Ni<sub>2</sub>VGe (P2<sub>1</sub>/m, monoclinic) by r²SCAN -> average DOS within approximately ±0.2 eV of the Fermi level 0.675 states/eV per atom
Cr<sub>2</sub>BaO<sub>5</sub> (Pmmn, orthorhombic), +1.5% uniaxial strain along [001] by HSE -> volume per atom 14.3 Å3/atom
CuLuP<sub>2</sub> (P4/nmm, tetragonal) by r2SCAN+SOC -> average DOS within approximately ±0.2 eV of the Fermi level 0.187 states/eV per atom
LaRb<sub>2</sub>SbTe<sub>3</sub>S (Pm, monoclinic) by PET-OMat-S+D3(BJ) (machine-learned potential) -> bulk modulus B<sub>0</sub> 26 GPa
Pt<sub>2</sub>HfSe<sub>4</sub>Te<sub>2</sub> (Cm, monoclinic), +1% biaxial strain in the (001) plane by HSE06+D3(BJ) -> calculated VBM–CBM gap 0.36 eV
LuYSi<sub>2</sub> (Amm2, orthorhombic) by r²SCAN -> E<sub>f</sub> -0.88 eV/atom
C<sub>14</sub>H<sub>12</sub>N<sub>2</sub>O<sub>4</sub> (P-1, triclinic) by DFT-LDA -> calculated VBM–CBM gap 2.82 eV
MoVS4 (R3m) by DFT-LDA -> calculated VBM–CBM gap 0.00 eV
Ga<sub>6</sub>N<sub>3</sub>P<sub>2</sub>As (Pmm2, orthorhombic) by vdW-DF-C09 -> average DOS within approximately ±0.4 eV of the Fermi level 0.062 states/eV per atom
MnPd4Pt (C2/m), +3% biaxial strain in the (001) plane by GGA-PBEsol -> longest Pt–neighbour distance in the first coordination sphere 2.830 Å, out-of-plane strain normal to (001) -2.420 %
Ru<sub>3</sub>VNbSi<sub>2</sub> (R3m, rhombohedral), +2% biaxial strain in the (0001) plane by r²SCAN -> out-of-plane strain normal to (0001) -1.579 %
MgCd<sub>5</sub>S<sub>5</sub>Te (P3m1, trigonal) by GGA-PBEsol -> C<sub>44</sub> 13.73 GPa, Voigt-Reuss-Hill Poisson ratio ν<sub>VRH</sub> 0.372, aggregate compressional wave velocity V<sub>P</sub> 4.051 km/s, transverse elastic wave velocity in the polycrystal 1.831 km/s, Debye temperature (elastic) 207.9 K
Al<sub>3</sub>Zr<sub>2</sub> (Cmcm, orthorhombic) by r²SCAN -> average DOS within approximately ±0.2 eV of the Fermi level 0.348 states/eV per atom, Voigt–Reuss–Hill shear modulus 77.49 GPa, VRH-averaged elastic modulus E 189.2 GPa, Voigt-Reuss-Hill Poisson ratio ν<sub>VRH</sub> 0.221, aggregate compressional wave velocity V<sub>P</sub> 6.793 km/s, transverse elastic wave velocity in the polycrystal 4.065 km/s
Zn<sub>2</sub>CoY<sub>3</sub> (P4/mmm, tetragonal) by DFT-LDA -> volume per atom 19.6 Å3/atom
GeIn<sub>4</sub>STe<sub>6</sub> (P-3m1, trigonal), -2% biaxial strain in the (0001) plane by r2SCAN+rVV10 -> calculated VBM–CBM gap 0.00 eV
Cr<sub>4</sub>C<sub>3</sub>O (Cmmm, orthorhombic) by SevenNet-0 (machine-learned potential) (remark: doubtful: it relaxed to a cell whose proportions differ from the given one's by over 8%; without LO-TO splitting) -> highest Γ-point phonon frequency 840 cm⁻¹
Sr2Ti2Sb2OF2 (I4/mmm), +1.5% biaxial strain in the (001) plane by PET-OMat-S (machine-learned potential) -> E<sub>strain</sub> 4.375 meV atom⁻¹, average in-plane stress (tensile positive) 2.196 GPa
WFeO<sub>4</sub>Cl (Pmmn, orthorhombic), spins up-up-down-down by rMS-RPBEl -> net spin moment 0.00 Bohr magnetons per atom
Bi8Te3 (R-3m), -1.5% biaxial strain in the (0001) plane by MACE-MPA-0 (machine-learned potential) -> volume per atom 36.3 Å3/atom
Mn<sub>2</sub>HfSb<sub>2</sub> (I4/mmm, tetragonal) by r²SCAN -> ρ 8.746 g cm⁻³, mean nearest-neighbour distance 2.787 Å, lattice constant a 3.809 Å, c 13.92 Å, mean distance between the antimony site and the 5 closest atoms 2.793 Å
Fe<sub>4</sub>STe<sub>3</sub> (P4mm, tetragonal), +1.5% biaxial strain in the (001) plane by DFT-LDA -> calculated VBM–CBM gap 0.00 eV
Li<sub>2</sub>GeO<sub>3</sub> (Cc, monoclinic) by GGA-PBEsol -> volume per atom 10.6 Å3/atom; vs experiment: Li2GeO3 (Cmc21): volume 10.66 Å³/atom (diffraction)
ZrCo6Ge4Si2 (P-6m2), +2% biaxial strain in the (0001) plane by PET-OMat-S (machine-learned potential) -> E<sub>strain</sub> 10.60 meV atom⁻¹, average in-plane stress (tensile positive) 6.281 GPa
La<sub>2</sub>GdO<sub>4</sub>Cl (P4/mmm, tetragonal) by GGA-PBEsol -> largest local magnetic moment (spin contribution) 6.830 μB
Nb<sub>2</sub>SrS<sub>6</sub> (P-31m, trigonal) by M06-SX -> calculated minimum direct band gap 2.148 eV, median ħω of optical transitions 3.928 eV
Cd2TaN3 (C2/m), +2.4% uniaxial strain along [100] by PET-OMAD-S (machine-learned potential) -> volume per atom 12.5 Å3/atom
GaAlZn<sub>2</sub>Ag<sub>2</sub>Te<sub>6</sub> (P1, triclinic) by HSE -> Debye temperature (elastic) 201.9 K
TaZr<sub>5</sub>Ge<sub>4</sub> (P4/m, tetragonal), +2% biaxial strain in the (001) plane, other dimensions held by r²SCAN -> mean nearest-neighbour distance 2.739 Å, shortest Zr–neighbor distance in the first coordination shell 2.768 Å, longest Zr–neighbour distance in the first coordination sphere 2.932 Å
AuCuSr<sub>4</sub>As<sub>2</sub> (I4mm, tetragonal) by GGA-PBEsol -> calculated VBM–CBM gap 0.00 eV
Ir<sub>4</sub>Fe<sub>11</sub>Mn (Pm-3m, cubic), +1.6% biaxial strain in the (001) plane, other dimensions held by OFR2 -> average DOS within approximately ±0.4 eV of the Fermi level 0.805 states/eV per atom, spin polarization P close to the Fermi level 11.60 %, largest local magnetic moment (spin contribution) 3.032 μB, E<sub>strain</sub> 8.724 meV atom⁻¹, average in-plane stress (tensile positive) 7.267 GPa
cubic spinel Ga<sub>2</sub>ZnO<sub>4</sub>, +1.5% biaxial strain in the (001) plane by GGA-PBEsol -> electron effective mass 0.23 m_0
CSe2 (P42/mnm) by rVV10 (remark: doubtful) -> directional harmonic mean hole mass ⟨1/m<sub>h</sub>*⟩⁻¹ 0.943 m_0